DFT results

Measurements on Cs2CdCl4 (I4/mmm) find a volume of 33.36 Å³/atom (diffraction). PBE predicts that monoclinic Cs2CdCl4 (P21/m) has a volume per atom of 40 A^3/atom. r2SCAN+D3 gives rhombohedral Nb2CCl2 (R-3m) a volume per atom of 17 A^3/atom. r2SCAN+U+rVV10 gives Rb2MnCl4 (I4/mmm) a calculated direct band gap of 4.72 eV. r2SCAN+rVV10 predicts that orthorhombic Y6Co2Bi (Immm) has a net magnetization of 0.1 μB per atom. PBE predicts that hexagonal NiV5N4 (P-6m2) has a mass density of 6.49 g/cm3, a decomposition energy ΔE_d (compound minus competing phases) of 125 meV atom⁻¹, a cohesive energy of 6.16 eV per atom and a total density of states (TDOS) at E_F of 0.82 per eV per atom. HSE06 gives rhombohedral ordered NaI0.5Cl1.5 (R-3m) a calculated direct band gap of 2.38 eV. PBEsol gives cubic Cs4Au3I13 (Im-3) a mass density of 5.42 g/cm3. r2SCAN+rVV10 gives rhombohedral Ta4C3O2 (R-3m) a formation energy from the elements of -1.4 eV per atom. r²SCAN gives cubic Cs2TlYF6 (Fm-3m) a volume per atom of 22 A^3/atom. r²SCAN gives tetragonal Gd2VO4(AsO4) (I-4m2) (remark: the magnetic order is undecided) a maximum local magnetic moment of 6.88 μB, a spontaneous magnetization of 0.00 T and an energy of the lowest non-ferromagnetic order relative to the ferromagnetic state of -1 meV per magnetic atom. r²SCAN predicts that orthorhombic Co2N (Pnnm) has a maximum local magnetic moment of 1.10 μB, a spontaneous magnetization of 0.00 T, an abs(P(E_F)) of 0.0 % and an energy of the lowest non-ferromagnetic order relative to the ferromagnetic state of -28 meV per magnetic atom. r2SCANh gives palmierite-type Ba3Nb2O8 a calculated direct band gap of 6.20 eV, a mass density of 5.34 g/cm3 and a decomposition energy ΔE_d (compound minus competing phases) of 26 meV atom⁻¹. r²SCAN gives D03 Fe3Ni a formation energy from the elements of 0.0 eV per atom. r²SCAN predicts that tetragonal CaFeMo2O8 (I-4) has a volume per atom of 12 A^3/atom. r2SCAN+rVV10 gives Ba(OH)2·H2O (Pmc21) a volume per atom of 10 A^3/atom. r²SCAN predicts that tetragonal ZrV2H6 (I41md) has a formation energy from the elements of -0.3 eV per atom. r2SCAN+rVV10 gives RbTlBr3 (P4/mmm) a formation energy from the elements of -1.2 eV per atom. r2SCAN+rVV10 predicts that monoclinic Cs2SnTeS2 (C2/m) has a formation energy from the elements of -1.1 eV per atom. Measurements on MoO2 (P21/c) find a formation enthalpy of -588.9 kJ/mol (298 K). PBEsol gives distorted rutile MoO2 a formation energy from the elements of -2.0 eV per atom. Experiment gives AgCrO2 (R-3m) a band gap of 1.68 eV. G₀W₀@HSE06 gives 3R-AgCrO2 (start: HSE06) a G0W0 quasiparticle band gap with an HSE06 starting point of 3.43 eV, a smallest direct QP gap between same-spin bands from one-shot GW on HSE06 of 3.85 eV, a CBM exchange splitting (G0W0, HSE06 starting point) of 0.00 eV and a VBM exchange splitting ΔE_ex (G₀W₀/HSE06) of 0.00 eV. r²SCAN gives triclinic BiB5O9 (P1) a volume per atom of 14 A^3/atom. As measured, SrGeOSe2 (P212121) has a band gap of 3.16 eV (orthorhombic). HSE06 gives SrGeOSe2 (P212121) a calculated direct band gap of 3.44 eV. PBE gives monoclinic TiTa2O7 (C2/c) a formation energy from the elements of -2.9 eV per atom. r²SCAN gives orthorhombic NbCoSi (Pnma) a mass density of 7.55 g/cm3, a decomposition energy ΔE_d (compound minus competing phases) of -101 meV atom⁻¹, a cohesive energy of 5.97 eV per atom and a total density of states (TDOS) at E_F of 0.25 per eV per atom.